First-principles data

* ScIrGa2 (P2_1/m, monoclinic), Ta-for-Sc substitution, site fraction 1/8: r2SCAN (remark: doubtful: two programs disagree under PBEsol) b lattice parameter 6.522 Å
* H6AlO4I (C2/c, monoclinic): r2SCAN (remark: doubtful) b lattice parameter 13.80 Å
* GeSbF5 (P1): r²SCAN+rVV10 b lattice parameter 6.322 Å, c-axis lattice parameter 7.102 Å, ρ 4.554 g cm⁻³, mean NN distance 1.930 Å, mean separation ⟨d⟩ between antimony and its 5 closest neighbors 2.151 Å
* Ag2HgSnS2Te2 (Fmm2, orthorhombic), Au-for-Ag substitution, site fraction 1/8: r2SCAN b lattice parameter 8.821 Å, mean distance between the dopant and its 4 nearest neighbours 2.810 Å
* GeS2 (Fdd2): r2SCAN b lattice parameter 22.71 Å [expt.: a = 11.66, b = 22.34, c = 6.86 Å (diffraction, on the paper's own axes)]
* Ba3Sn2O7 (Cmmm, orthorhombic), Cl-for-O substitution (site 4 of 4), site fraction 1/14: r2SCAN (remark: doubtful) b lattice parameter 25.43 Å
* At2Br, I-for-Br substitution in a sheet, site fraction 1/12: r2SCAN b lattice parameter 12.79 Å, thickness d from the bottommost to the topmost atom 4.518 Å, mean distance between the dopant and its 2 nearest neighbours 2.998 Å, per-atom area change ΔA/A_0 0.143 %
* Pb3Sn2HgTe6 (Pm, monoclinic), As-for-Te substitution (next to 5 Pb and 1 Sn), site fraction 1/12: r2SCAN b lattice parameter 4.465 Å, mean distance between the dopant and its 6 nearest neighbours 3.044 Å, volume change per atom -2.214 %